Simulation summary

## copper titanium antimonide CuTi2Sb3 (P-4m2, #115), shear strain of +1.8% between the [100] and [001] directions
DFT (r2SCAN) results
calculated band gap: 0.00 eV

## cesium lead telluride Cs2PbTe2 (Ibam, #72), (001) in-plane biaxial strain of +1.2%
PET-MAD-S 1.6 (machine-learned potential) results
volume: 51.9 Å³/atom

## silver palladium oxide Ag2PdO2 (Immm, #71), (010) in-plane biaxial strain of +2%
DFT-PBEsol results
energy relative to the unstrained cell: 3.898 meV/atom
mean in-plane stress, positive in tension: 2.436 GPa

## α-PbO (P4/nmm), +4.5% shear strain between [100] and [001]
rVV10 results
hole mass (harmonic mean over directions): 3.077 m_e
energy relative to the unstrained cell: 2.295 meV/atom
shear stress: 0.784 GPa

## vanadium oxide V4O9 (Pnma, #62), under uniaxial strain of +0.5% in the [010] direction
HISS results
largest spin moment on one atom: 0.828 μB
energy relative to the unstrained cell: 0.254 meV/atom
uniaxial stress, positive in tension: 1.472 GPa

## lanthanum aluminum oxide LaAlO (P4/nmm, #129)
TM results
calculated band gap: 0.00 eV

## intermetallic Ag4Cu5Al3 (P3m1, #156)
AM05 results
remark: doubtful: it includes the strain energy of another functional's geometry
formation energy: -0.06 eV/atom

## AlB2-type WB2 (P6/mmm)
PET-OMat-S (machine-learned potential) results
formation energy: -0.06 eV/atom

## Ca3La3As2PS3 (Cm, #8)
PET-MAD-S 1.6 (machine-learned potential) results
remark: without LO-TO splitting
highest zone-center phonon: 244 cm-1

## intermetallic Pd3Mn7 (C2/m, #12)
PET-OMat-S (machine-learned potential) results
bulk modulus: 94 GPa

## C3H6N8 (P-1, #2), pressurized to 1 GPa
DFT (LDA) results
remark: doubtful
electron effective mass: 4.39 m_e

## SrAg3 (R-3m)
SOGGA results
density of states within about 0.2 eV of the Fermi level: 0.362 states/eV per atom
mean Fermi velocity: 8.470 10⁵ m/s

## titanium gold mercury carbide Ti4AuHgC2 (P-6m2, #187)
PET-OMAD-S (machine-learned potential) results
volume: 13.9 Å³/atom

## Hf2Zr2C3O (R-3m, #166)
HISS+SOC results
calculated band gap: 0.00 eV

## SnSbF5 (P1, #1)
hybrid DFT (HSE06) results
remark: doubtful: it includes the strain energy of another functional's geometry
formation energy: -2.30 eV/atom

## mercurous iodide (I4/mmm, #139), pressurized to 1 GPa
HSE06+D3 results
volume: 34.5 Å³/atom
measured: HgI (I4/mmm) at ambient pressure: volume = 34.92 Å³/atom (150 K, diffraction)

## intermetallic FeCoGa (I4mm, #107)
WC results
orbital moment of the most magnetic element: 0.071 μB

## palladium platinum iron telluride PdPtFeTe6 (P312, #149)
MACE-MPA-0 (machine-learned potential) results
elastic constant C44: 12.65 GPa
Poisson's ratio (Hill average): 0.321
longitudinal speed of sound in a polycrystal: 2.859 km/s
transverse speed of sound in a polycrystal: 1.468 km/s
elastic Debye temperature: 166.0 K

## lead mercury zinc selenide PbHgZn2Se4 (P3m1, #156)
vdW-DF-cx results
hole mass (harmonic mean over directions): 0.693 m_e

## zirconium titanium tin sulfide ZrTiSnS6 (R-3, #148), 100% unlike-species pairs, R-3 ordering
rev-vdW-DF2 results
energy relative to the R3 order: 0.027 meV/atom

## AgCuZnSiSe4 (I-4)
SCAN0 results
calculated smallest direct gap: 2.264 eV
median energy of the optical transitions: 6.835 eV

## intermetallic CoNi3Cu2 (P3m1, #156), under uniaxial strain of +1.2% in the [11-20] direction
PET-OMat-S (machine-learned potential) results
volume: 11.1 Å³/atom

## C3Si3N8 (P-6)
DFT-PBEsol results
volume: 8.2 Å³/atom

## hafnium platinum oxide HfPtO4 (Cmmm, #65)
DD-RSH-CAM results
calculated band gap: 2.94 eV

## C10H6O6 (C2/c, #15)
HSE06+D3(BJ) results
remark: without LO-TO splitting
highest zone-center phonon: 3311 cm-1

## intermetallic Ni4In (Imma, #74)
DFT (LDA) results
density of states within about 0.2 eV of the Fermi level: 1.237 states/eV per atom
spin polarisation near the Fermi level: -26.41 %
largest spin moment on one atom: 0.230 μB

## LaZnGeI (R-3m, #166)
DFT (LDA) results
remark: doubtful: it includes the strain energy of another functional's geometry
formation energy: -0.97 eV/atom

## HfZrTi2Nb4Ge4 (Amm2, #38)
DFT-PBEsol results
density of states within about 0.4 eV of the Fermi level: 0.550 states/eV per atom

## orthorhombic-I ZrO2 (Pbca), -0.8% biaxial strain in the (001) plane
DFT-PBEsol results
energy relative to the unstrained cell: 1.846 meV/atom
mean in-plane stress, positive in tension: -2.951 GPa

## CrAsSe (Pca21), spins 90° spiral
hybrid DFT (HSE06) results
largest spin moment on one atom: 3.135 μB

## In3Al2Sb3As2 (Cm, #8), pressurized to 2 GPa
hybrid DFT (HSE06) results
volume: 28.7 Å³/atom

## magnesium yttrium rhodium germanide MgYRh2Ge2 (P-3m1, #164)
DFT-PBEsol results
remark: without LO-TO splitting
highest zone-center phonon: 336 cm-1